Calculated properties

Formula & Space group & System & Method & Remark & Result & measured \\
\hline
Ga5P4As & R3m & (11-20) surface, 3.9 Å film & PBEsol & - & E$_{vac}$ − E$_{VBM}$ 5.51 eV & - \\
Ti2HfCN2 & Imm2 & (010) surface, 4.3 Å film & RPBE & - & density of states N(E) averaged over approximately E$_F$ ± 0.2 eV 0.442 states/eV per atom & - \\
Ti2TaAlC2 & P63/mmc & Mg substituting for Ti, 8.33% Mg & PBEsol & - & density of states N(E) averaged over approximately E$_F$ ± 0.4 eV 0.342 states/eV per atom & - \\
MoW$_3$S$_6$Se$_2$ & Cm, #8 & two-dimensional crystal, 1 ML & PBE+D3(BJ) & - & electron effective mass 0.49 m_0 & - \\
AlYGe & Cmcm, #63 & - & PBEsol & - & unit-cell parameter a 4.029 Å; b-axis lattice constant 10.31 Å; c 5.727 Å; calculated density 5.261 g/cm³; mean NN distance 2.771 Å; min. internuclear distance 2.700 Å & a = 4.05, b = 10.44, c = 5.765 Å (diffraction, on the paper's own axes) \\
TiTa$_3$Si$_4$ & Fmmm, #69 & - & PBE & - & Ta–neighbour distance averaged over the 12 closest atoms 2.836 Å & - \\
InAl$_3$N$_4$ & P$\bar{4}$3m, #215 & - & r2SCAN & doubtful: it includes the strain energy of another functional's geometry & enthalpy of mixing ΔH$_{mix}$ from the F$\bar{4}$3m end members InN and AlN 56.25 meV/atom & - \\
rock-salt scandium monobismuthide & Fm$\bar{3}$m, #225 & (110) surface plane, slab thickness = 12.6 Å & revPBE & doubtful: it includes the strain energy of another functional's geometry & surface energy γ 0.78 J/m2 & - \\
Zn$_2$Cd$_3$S$_3$Se$_2$ & P1, #1 & - & PBEsol & - & unit-cell parameter a 4.046 Å; b-axis lattice constant 6.977 Å; c 9.170 Å; calculated density 5.073 g/cm³; mean NN distance 2.429 Å; Se–neighbour distance averaged over the 4 closest atoms 2.574 Å & - \\
Na$_4$SiGeSO$_5$ & Cm, #8 & - & PBEsol+D3(BJ) & doubtful: it includes the strain energy of another functional's geometry & enthalpy of mixing ΔH$_{mix}$ from the Cm end members Na$_4$SiGeO$_6$ and Na$_4$SiGeS$_6$ 67.95 meV/atom & - \\
PdAg$_2$O$_2$ & Immm, #71 & (010) surface plane, slab thickness = 11.4 Å & LDA & - & vacuum work function 5.30 eV & - \\
B$_2$AlN$_3$ & I$\bar{4}$m2, #119 & (100) surface plane, slab thickness = 4.1 Å & PBE & doubtful: the gap is so narrow that the bands may be crossed or inverted & calculated minimum direct band gap 0.077 eV & - \\
TiSiN$_2$O & Cc, #9 & neutral $\mathrm{V_{O}}$, 30-atom supercell, elemental reference states & SevenNet-0+D3(BJ) (machine-learned potential) & - & E$_{form}$ 6.03 eV & - \\
Co5Pd & R32 & Ni substituting for Co (next to 9 Co and 3 Pd), 1 in 20 & PBEsol & - & unit-cell parameter a 4.364 Å; c 12.17 Å; doped-site bond distance d$_{avg}$, averaged over the 12 nearest neighbours 2.510 Å; change in cell volume per atom 0.034 % & - \\
Nb$_2$TaZrN$_4$ & P3m1, #156 & (11$\bar{2}$0) surface plane, slab thickness = 7.5 Å & PBE & doubtful: it includes the strain energy of another functional's geometry & surface energy γ 2.49 J/m2 & - \\
GeSiO$_4$ & P2, #3 & - & r2SCAN & - & mean atomic volume 13.1 Å3/atom & - \\
Ga$_3$AlP$_2$As$_2$ & Fmm2, #42 & - & PBE & - & mean atomic volume 22.2 Å3/atom & - \\
ZrHfSe$_3$S$_3$ & Pm, #6 & - & HSE06@PBE & - & calculated largest energy gap near the Fermi level 0.930 eV; calculated occupied-unoccupied gap 0.930 eV & - \\
CuTe & - & As substituting for Te in a sheet, 1 in 16 & r2SCAN & - & density of states N(E) averaged over approximately E$_F$ ± 0.4 eV 0.350 states/eV per atom & - \\
CoNi2Si6 & Immm & - & LDA & - & unit-cell parameter a 3.759 Å; b-axis lattice constant 5.321 Å; c 11.26 Å; calculated density 5.084 g/cm³; mean NN distance 2.290 Å; min. internuclear distance 2.283 Å & - \\
CsCl-type cobalt monoaluminide & - & - & LDA & - & formation energy from the elements -0.65 eV/atom & formation enthalpy = -110 kJ/mol, or -0.56 eV/atom (thermochemical measurement) \\
InGaNAs & P3m1 & (11-20) surface, 3.7 Å film & PBEsol & - & E$_{vac}$ − E$_{VBM}$ 5.12 eV & - \\
trirutile magnesium ditantalate & - & $\mathrm{Ir_{Ta}}$, 1 in every 8 substituted & PET-OMat-S (machine-learned potential) & - & substitutional energy 8.42 eV & - \\
AlTi$_5$ & P$\bar{6}$2m, #189 & - & PBE & doubtful: the cell and its end members may not have kept one structure & enthalpy of mixing ΔH$_{mix}$ with respect to pure P63/mmc titanium and P63/mmc aluminum -160.8 meV/atom & - \\
zinc(II) oxide & I4/mmm, #139 & $\mathrm{N_{O}}$, doped at 1 in 16, biaxially strained by -0.8% in the (001) plane & PBEsol & - & unit-cell parameter a 2.998 Å; c 4.300 Å; doped-site bond distance d$_{avg}$, averaged over the 6 nearest neighbours 2.090 Å; change in cell volume per atom 0.060 % & - \\
W$_2$Nb$_2$SSe$_7$ & Pm, #6 & - & r2SCAN+D3(BJ) & - & formation energy from the elements -0.82 eV/atom & - \\
Ni$_2$GeSi & - & (010)-oriented slab, thickness t ≈ 12 Å (ordered-cell indices), Ta substitution at the outermost Ge sites & PBE & - & density of states N(E) averaged over approximately E$_F$ ± 0.2 eV 0.609 states/eV per atom & - \\
Ga3Al3P4As2 & Pmm2 & neutral As-on-Al antisite (site 1 of 3), 24-atom cell, from the pure elements & PBE & - & E$_{form}$ 2.52 eV & - \\
monoclinic ZrO2 & P21/c & (001) surface, 7.8 Å film & PBE & doubtful: it includes the strain energy of another functional's geometry & surface energy γ 1.17 J/m2 & ZrO2 (monoclinic, P21/c): mean surface energy = 1.9 J/m² (surface enthalpy, derived from calorimetric data) \\
tantalum metal & - & (001)-oriented slab, approximately 10 Å thick & SCAN & - & vacuum work function 3.80 eV & - \\
SnHfS$_4$ & P3m1, #156 & $\mathrm{P_{S}}$ (site 3 of 4), 1 in every 16 substituted & rev-vdW-DF2 & doubtful & total magnetic moment per cell 0.102 μ_B; maximum local spin moment 0.018 μ_B & - \\
Ba$_2$GeSi & - & (010)-oriented slab, with a thickness of about 8 Å, orientation given in the ordered crystal's own axes & PBE & - & calculated band-gap energy 0.00 eV & - \\